* cubic potassium hexachlorotantalate(IV) (Fm-3m), ε_biax = -0.5% in the (110) plane: SevenNet-l3i5 (machine-learned potential) strain energy per atom 0.085 meV/atom, half-trace of the in-plane stress tensor (compression negative) -0.091 GPa
* MgZnC (F-43m): PBEsol calculated E_g 0.74 eV
* tetragonal CdHg4Se2Te3 (I-4m2): SG4 calculated E_g 0.00 eV
* tetragonal NaHg2AlS4 (I-42m): mTASK orientationally averaged effective hole mass (harmonic average) 0.711 mₑ
* Ti2ZnGa (P4/mmm): PBEsol+DMFT calculated E_g 0.00 eV
* Nb6Mo5Ni (Immm): r²SCAN a-axis lattice constant 4.521 Å, lattice parameter b 6.395 Å, lattice parameter c 13.56 Å, density ρ 9.280 g cm⁻³, mean nearest-neighbor separation 2.754 Å
* monoclinic SnVPt2Se8 (P2/m): rVV10 electronic DOS in a window of about ±0.4 eV centered on the Fermi energy 0.389 states/eV per atom, spin polarization ratio near the Fermi energy 45.05 %, isotropic shear modulus μ (Hill approximation) 21.57 GPa, VRH Young's modulus 55.90 GPa, highest spin moment of any atom 1.438 μ_B, Hill-averaged Poisson ratio 0.296
* tetragonal Ir3Ni (P4/mmm): WC electronic DOS in a window of about ±0.2 eV centered on the Fermi energy 1.132 states/eV per atom, mean carrier speed at the Fermi energy 4.059 10⁵ m/s
* orthorhombic cadmium tellurate (Pmn2_1): PBEsol (remark: doubtful) one-third of the trace of the high-frequency dielectric tensor 4.519, mean long-wavelength refractive index 2.126
* tetragonal ZrMnGe (I4/mmm): PBEsol electronic DOS in a window of about ±0.2 eV centered on the Fermi energy 0.730 states/eV per atom, spin polarization ratio near the Fermi energy 29.01 %, highest spin moment of any atom 1.818 μ_B
* tetragonal V5Ru4Pt (P4/mmm): PBEsol+DMFT maximum dynamically screened moment of a d shell in the paramagnetic state 0.774 μ_B, maximum short-time (τ = 0) d-shell moment 2.018 μ_B, quasiparticle mass enhancement 1/Z 1.500
* monoclinic Hg5ZnS4TeSe (Pm), external pressure of 0.5 GPa: Stillinger-Weber (force field) volume per atom 25.8 Å3/atom
* cubic CdHfPd2 (Fm-3m): PBEsol lowest ω_opt(Γ) (< 0 if imaginary) 111.6 cm-1
* orthorhombic C6H2Br2N2O (P2_12_12_1), external pressure of 3 GPa: BLYP+D3(BJ) (remark: doubtful) orientationally averaged effective hole mass (harmonic average) 5.334 mₑ
* cubic TaIrCo4 (F-43m), ε_biax = -0.75% in the (001) plane: LDA electronic DOS in a window of about ±0.2 eV centered on the Fermi energy 1.754 states/eV per atom, spin polarization ratio near the Fermi energy -47.92 %, highest spin moment of any atom 0.784 μ_B
* orthorhombic TaMo7 (Immm): r²SCAN a-axis lattice constant 3.167 Å, lattice parameter b 4.478 Å, lattice parameter c 17.93 Å, density ρ 11.14 g cm⁻³, mean nearest-neighbor separation 2.719 Å
* monoclinic In2AlP2As (Cm): r²SCAN-L calculated lowest direct bandgap 1.158 eV
* orthorhombic In3B3N4P2 (Amm2), external pressure of 5 GPa: SCAN+rVV10 (remark: doubtful) electronic DOS in a window of about ±0.4 eV centered on the Fermi energy 0.188 states/eV per atom
* rhombohedral zinc selenide (R3m): N12 volume per atom 22.5 Å3/atom; vs measured: ZnSe (F-43m): volume = 22.76 Å³/atom (diffraction)
* hexagonal titanium carbide (P6_3/mmc), external pressure of 4 GPa: PET-OMAD-S (machine-learned potential) volume per atom 10.3 Å3/atom; vs measured: TiC (Fm-3m) at ambient pressure: volume = 10.13 Å³/atom (diffraction)
* cubic MnFe15 (Pm-3m): LAK electronic DOS in a window of about ±0.4 eV centered on the Fermi energy 0.665 states/eV per atom, spin polarization ratio near the Fermi energy -65.71 %, highest spin moment of any atom 3.528 μ_B
* rhombohedral Pt3Cu4 (R3m), ε_biax = +2% in the (0001) plane, all other strains zero: r²SCAN (remark: doubtful) strain energy per atom 15.68 meV/atom
* monoclinic HfWSeTe3 (Pm): rVV10 lowest ω_opt(Γ) (< 0 if imaginary) 34.97 cm-1
* magnesium chloride, ultrathin sheet, +1% equibiaxial in-plane strain: HSE12s calculated lowest direct bandgap 7.620 eV, strain energy per atom 1.206 meV/atom, average in-plane stress σ_2D (+ tensile, − compressive) 0.518 N/m